MS2 run on W2IrPt (Pmm2), -2.25% biaxial strain in the (100) plane finished: computed band-gap energy = 0.00 eV
PBE run on MgZn4S5 (R3m), +1.5% biaxial strain in the (0001) plane finished: mean atomic volume = 21.2 Å³/atom
PBEsol run on trigonal chromium molybdenum nitride CrMoN2 (P-3m1, trigonal) finished: enthalpy of formation = -0.62 eV per atom
vdW-DF2 run on trigonal ReVS3Te (P3m1, trigonal) finished: D(E) averaged from about 0.2 eV below to about 0.2 eV above EF = 0.666 states/eV per atom, spin polarization P close to the Fermi level = -29.57 %, max. atomic spin moment ms = 0.714 μB
r2SCAN run on rhombohedral Co-Fe compound CoFe (R-3m, rhombohedral) finished: D(E) averaged from about 0.2 eV below to about 0.2 eV above EF = 0.767 states/eV per atom, average Fermi velocity = 3.545 10⁵ m/s, spin polarization P close to the Fermi level = -67.47 %, max. atomic spin moment ms = 2.788 μB [lab value: CoFe (Pm-3m): ordered moment = 2.9 μB (for Fe)]
PBE+D3(BJ) run on tetragonal lithium beryllium phosphide LiBeP (P4/nmm, tetragonal), lattice parameters set to LiBeAs values finished: bulk elastic modulus = 46 GPa
PBEsol run on rhombohedral B5P3As2 (R3m, rhombohedral), uniaxial [0001] strain of +3% finished: a-axis lattice constant = 3.262 angstrom, unit-cell parameter c = 41.27 angstrom, theoretical density = 3.889 g/cc, mean nearest-neighbour distance = 1.999 angstrom, shortest P–X distance (X in the first shell) = 1.984 angstrom, distance from P to its farthest first-shell neighbor = 2.006 angstrom
r2SCAN run on hexagonal tungsten molybdenum carbide WMo2C3 (P-6m2, hexagonal), pressure: 3 GPa (remark: without LO-TO splitting) finished: top zone-centre optical mode = 725 cm^-1
GW (G₀W₀@PBE) run on cubic potassium sodium oxide KNaO (F-43m, cubic) finished: computed smallest valence-to-conduction band gap at the same k-point = 3.276 eV
LDA run on trigonal gallium aluminum nitride GaAlN2 (P3m1, trigonal), (10-10) biaxial strain, ε = +1% finished: strain energy Es = 2.752 meV per atom, ⟨σ∥⟩ (tension positive) = 4.054 GPa
PBE run on tetragonal strontium calcium ruthenium oxide SrCaRu2O6 (I-42m, tetragonal), (001) biaxial strain, ε = +2.4% finished: mean atomic volume = 12.1 Å³/atom
PBE run on type-VIII clathrate elemental silicon, uniaxial [001] strain of +3.6% finished: computed smallest valence-to-conduction band gap at the same k-point = 1.245 eV [lab value: unstrained Si (Fd-3m): smallest direct gap = 3.37 eV (0 K, at Gamma point)]
LDA run on orthorhombic In3B5N8 (Pmm2, orthorhombic) (remark: doubtful) finished: hole effective mass (harmonic mean over directions) = 0.350 m0
PBE run on Sc6InN7 (R-3m) (remark: doubtful: the gap is so narrow that the bands may be inverted) finished: hole effective mass (harmonic mean over directions) = 0.389 m0
PET-OMat-S (machine-learned potential) run on TaC (F-43m) finished: mean atomic volume = 14.1 Å³/atom [lab value: TaC (Fm-3m): volume = 11.04 Å³/atom (diffraction)]
PBEsol run on hexagonal Zn-Ga compound Zn5Ga (P-6m2, hexagonal), uniaxial [1-100] strain of -3% (remark: doubtful: the k-mesh, or the interpolation on it, may be too coarse) finished: D(E) averaged from about 0.2 eV below to about 0.2 eV above EF = 0.252 states/eV per atom
PBEsol run on monoclinic AlGa3SbPAs2 (Pm, monoclinic), (001) biaxial strain, ε = +1.5% finished: mean atomic volume = 23.9 Å³/atom
PBEsol run on Sn2GeSiO8 (Cmmm), -0.75% uniaxial strain along [010] finished: a-axis lattice constant = 6.357 angstrom, b-axis length = 6.443 angstrom, unit-cell parameter c = 6.033 angstrom, theoretical density = 6.264 g/cc, mean nearest-neighbour distance = 1.863 angstrom, shortest Sn–X distance (X in the first shell) = 2.028 angstrom
PBE run on B2 ZnAu (Pm-3m, cubic), (001) plane strained biaxially by +2%, remaining dimensions unchanged finished: lowest zone-centre optic mode frequency (negative when imaginary) = 110.1 cm^-1
WC run on C15b Ni4GdMg finished: net spin moment = 1.15 Bohr magnetons per atom
PBEsol run on alpha-chromium sesquioxide, uniaxially strained by -2.25% along [0001], zero transverse strain finished: mean nearest-neighbour distance = 1.924 angstrom, shortest Cr–X distance (X in the first shell) = 1.924 angstrom, distance from Cr to its farthest first-shell neighbor = 1.987 angstrom
PBE+D4 run on monoclinic ZnCd3Te2Se2 (Pm, monoclinic) finished: hole effective mass (harmonic mean over directions) = 0.158 m0
r2SCAN run on rhombohedral silver chromium oxide AgCr11O17 (R3m, rhombohedral) finished: max. atomic spin moment ms = 3.390 μB
SevenNet-0 (machine-learned potential) run on yttrium vanadium sulfide YVS6, two-dimensional crystal, strained +1.2% along both in-plane axes finished: strain energy Es = 1.095 meV per atom, average in-plane stress (tensile positive) = 0.595 N/m
SevenNet-l3i5 (machine-learned potential) run on rhombohedral indium aluminum selenide InAlSe3 (R32, rhombohedral) finished: enthalpy of formation = -0.59 eV per atom
PBE run on monoclinic tungsten vanadium oxide WVO4 (P2/m, monoclinic), uniaxial [001] strain of +1.5% finished: D(E) averaged from about 0.4 eV below to about 0.4 eV above EF = 0.464 states/eV per atom, max. atomic spin moment ms = 1.313 μB, strain energy Es = 1.340 meV per atom, σ (uniaxial, tension positive) = 2.754 GPa
LDA run on Ti3V2CN4 (R-3m), -1.2% uniaxial strain along [11-20] finished: unit-cell parameter c = 35.90 angstrom, theoretical density = 5.927 g/cc, mean nearest-neighbour distance = 2.054 angstrom, shortest C–X distance (X in the first shell) = 2.023 angstrom, distance from C to its farthest first-shell neighbor = 2.030 angstrom, average strain perpendicular to the loading direction = 0.294 %
PBE run on tetragonal thallium(I) tetrachloroaluminate (I4/mcm, tetragonal) finished: theoretical density = 3.829 g/cc, mean nearest-neighbour distance = 2.537 angstrom, a-axis lattice constant = 6.455 angstrom, unit-cell parameter c = 15.53 angstrom, average distance from the Cl site to its first coordination shell = 2.348 angstrom
PBE+D3(BJ) run on trigonal Al4Se3S (P3m1, trigonal) (remark: without LO-TO splitting) finished: top zone-centre optical mode = 471 cm^-1
SevenNet-l3i5 (machine-learned potential) run on trigonal InGaAsBi (P3m1, trigonal) finished: enthalpy of formation = -0.03 eV per atom
r2SCAN run on monoclinic zirconium titanium nitride ZrTi2N3 (C2/m, monoclinic), (010) biaxial strain, ε = +1.2% finished: a-axis lattice constant = 13.67 angstrom, b-axis length = 3.066 angstrom, unit-cell parameter c = 6.255 angstrom, theoretical density = 5.963 g/cc, mean nearest-neighbour distance = 2.144 angstrom, shortest N–X distance (X in the first shell) = 2.120 angstrom
LDA run on hexagonal niobium tungsten sulfide NbWS4 (P-6m2, hexagonal) (remark: doubtful: it includes the strain energy of another functional's geometry) finished: enthalpy of formation = -1.12 eV per atom